Simulation summary

Calculations on δ-NaAsSe2 with r²SCAN0 yield a calculated band gap of 2.56 eV. Experiment gives NaAsSe2 (gamma, monoclinic Pc) a band gap of 1.87 eV (powder, 300 K, diffuse reflectance).
With HSE06, we obtain for Al2SiO4(OH)2 (Pnma, orthorhombic) a calculated least direct gap of 7.50 eV.
Calculations on spinel zinc cobaltite (geometry optimized at the r²SCAN+U level) with CAM-B3LYP yield a calculated least direct gap of 7.45 eV. As measured, ZnCo2O4 (Fd-3m) has an optical gap of 2.26 eV (film, optical transmission).
With HSEsol, we obtain for B2 YAu a formation energy of -0.89 eV/atom.
Calculations on 1:2 ordered perovskite barium magnesium niobate with LDA (remark: of the electrons alone, at long wavelengths) yield a refractive index of 2.22 and a birefringence of 0.0343.
Calculations on CeB4 (P4/mbm) with revPBE yield a formation energy of -0.62 eV/atom.
With PBEsol, we obtain for YB6 (Pm-3m) a longitudinal speed of sound of 8.65 km/s, a transverse speed of sound of 4.55 km/s and a Debye temperature of 634 K. When it is measured, the Debye temperature is 922 K.
With r²SCAN0, we obtain for Ti3GeC2 (P63/mmc) a magnetic moment of 0.08 μB/atom.